DFT results

When In3AsTe3 (Cm) is calculated with r²SCAN+rVV10, the density is 5.68 g/cc, the E_hull (compound itself excluded from the hull) is 9 meV atom⁻¹ and the E_coh per atom is 3.04 eV per atom.

We ran r²SCAN on MnFeB (manganese iron boride) (Ima2) and found that its density is 7.12 g/cc, its E_hull (compound itself excluded from the hull) is 87 meV atom⁻¹, its E_coh per atom is 4.92 eV per atom and its density of states at the Fermi energy is 0.56 per eV per atom.

We ran r²SCAN on BaPdGe2 (barium palladium germanide) (Cmcm) and found that its shear modulus μ is 30 GPa and its E is 79 GPa.

When the (001) surface of Sc5Co2Ir (I4/mcm) is calculated with r²SCAN, the surface formation energy is 1.54 J/m².

We ran r²SCAN on a (113) slab of ScPdPt6 intermetallic (P4/mmm) and found that its E_vac − E_F is 5.09 eV.

We ran r²SCAN+rVV10 on Ba3Cu11 (Immm) (remark: with most of the surface rearranged) and found that its crystal elongation from the Wulff construction is 1.02, its flatness of the equilibrium crystal habit is 1.102, its Wulff-shape surface energy Σγ_hkl A_hkl/ΣA_hkl is 0.97 J/m², its formation energy of a 5 nm nanoparticle is 0.178 eV per atom and its sphericity of the Wulff shape is 0.95.

We ran rev-vdW-DF2 on tetradymite-type Sb2Te2Se (R-3m) and found that its atomic volume is 31.0 Å³/atom. In experiments on Sb2Te2Se (R-3m), the volume is 30.32 Å³/atom (302 K, diffraction).

When Cu2HgO4 (I41/a) is calculated with a learned potential, on slabs that it relaxed and DFT didn't, the area-weighted surface energy of the Wulff shape (MLIP-relaxed slabs, no DFT relaxation) is 1.275 J/m², the Wulff area fraction of the main facet family from slabs relaxed with a machine-learning potential but not with DFT is 32 %, the flatness of the equilibrium crystal shape from slabs relaxed with a machine-learning potential rather than DFT is 1, the equilibrium crystal shape (ECS) elongation from MLFF-relaxed slabs without DFT relaxation is 1.21 and the sphericity Ψ of the Wulff construction from slabs optimized with a machine-learned interatomic potential and not with DFT is 0.96.

We ran r²SCAN+DMFT at 600 K with a fixed double counting on tau-manganese aluminum (double counting: fixed, kelvin: 600) and found that its spectral weight on magnetic ions normalised to the total at the poorer edge of the DMFT energy gap, assigned 0 if there is no gap or a broad band sets it is 0.00 %.

When Ba3MoN3 (barium molybdenum nitride) (P63/m) is calculated with r²SCAN, the atomic volume is 24.6 Å³/atom.

We ran r²SCAN on LiSnF5 (lithium tin fluoride) (C2/c) and found that its calculated energy gap is 5.78 eV.

We ran r²SCAN on the (001) surface of NaBi3O4Br2 (Amm2) and found that its surface formation energy is 0.32 J/m².